Calculated properties

- MgTlO6I (space group P312): MACE-MPA-0 (machine-learned potential) atomic volume 12.8 Å^3/atom
- Mg4CuGa (space group I422), +3% biaxial strain in the (100) plane, other dimensions held: PBEsol (remark: without LO-TO splitting) highest Γ-point phonon frequency 248 cm⁻¹
- SbAs3S2Se4 (space group Cm): HSE06+D3(BJ) enthalpy of formation -0.17 eV/atom
- Cd3HgS2Te2 (space group P3m1), -1% uniaxial strain along [0001]: PBEsol strain energy per atom 0.535 meV per atom, uniaxial stress (+ tensile, − compressive) -0.581 GPa
- RbSrMg4 (space group F-43m): PBEsol G_VRH 11.65 GPa, Young's modulus (Voigt–Reuss–Hill average) 29.53 GPa, elastic constant C11 35.14 GPa, elastic constant C12 14.11 GPa, elastic constant C44 12.48 GPa, direction-averaged Drude plasma frequency 3.871 eV
- Hf2Nb5 (space group R-3m): PBEsol atomic volume 18.5 Å^3/atom
- TaPt2S3Se3 (space group P3m1): r2SCAN+D3(BJ) electronic DOS in a window of about ±0.2 eV centered on the Fermi energy 0.242 states/eV per atom
- MgBeCd4Se2Te4 (space group C2), +2% uniaxial strain along [010]: r2SCAN calculated energy band gap 1.37 eV
- EuGe2-type BaSi2, -0.75% biaxial strain in the (10-10) plane: HSE06 (remark: without LO-TO splitting) highest Γ-point phonon frequency 418 cm⁻¹; vs expt.: BaSi2 (orthorhombic, Pnma): highest zone-centre phonon = 486 cm⁻¹ (film, Raman microscopy)
- CsAu3Te2 (space group P-3m1): MACE-MPA-0 (machine-learned potential) (remark: doubtful: it relaxed to a cell whose proportions differ from the given one's by over 8%; without LO-TO splitting) highest Γ-point phonon frequency 208 cm⁻¹
- quaternary Heusler MnFeCoSi: PBEsol magnetization M 1.00 μB per atom; vs expt.: saturation moment per atom = 0.925 μB (quaternary Heusler, Y-type (LiMgPdSn))
- Ga3Al2P3As2 (space group R3m): HSE06 (remark: doubtful: it includes the strain energy of another functional's geometry) enthalpy of formation -0.57 eV/atom
- CaBi2HfO6 (space group R3), -2.4% biaxial strain in the (0001) plane: BEEF-vdW atomic volume 15.0 Å^3/atom
- ScHBr2 (space group P63/mmc): vdW-DF-C09 frequency of the lowest Γ-point optical mode (negative values denote imaginary frequencies) 26.62 cm⁻¹
- NaLiGa2Te4 (space group I-4): r2SCAN+D3(BJ) frequency of the lowest Γ-point optical mode (negative values denote imaginary frequencies) 40.03 cm⁻¹, ε∞ (isotropic average) 6.285, static refractive index n(0) averaged over directions 2.507
- HP1-SiS2 (space group P21/c): HSE06+D3 S–neighbour distance averaged over the 2 closest atoms 2.128 Å
- B7P2Bi3Sb2 (space group R3m), at 2.5 GPa: HSE06 calculated energy band gap 0.70 eV
- Ga2Al4N5P (space group P3m1), +2.25% biaxial strain in the (11-20) plane, other dimensions held: r2SCAN (remark: without LO-TO splitting) highest Γ-point phonon frequency 770 cm⁻¹
- SrCa2O3 (space group Immm): DD-RSH-CAM calculated smallest valence-to-conduction band gap at the same k-point 5.561 eV
- BiGaO2S (space group P4mm): AFQMC atomisation energy per atom 4.185 eV/atom
- In2AlNAs2 (space group P3m1): r2SCAN+SOC electronic DOS in a window of about ±0.2 eV centered on the Fermi energy 0.092 states/eV per atom
- In2Ga2PAs3 (space group P3m1), +2.4% uniaxial strain along [0001]: PET-OMAD-S (machine-learned potential) frequency of the lowest Γ-point optical mode (negative values denote imaginary frequencies) 36.51 cm⁻¹
- ScRhCuSi2 (space group F222): PBEsol atomic volume 14.7 Å^3/atom
- TaCuAl (space group I4mm): WC atomic volume 14.5 Å^3/atom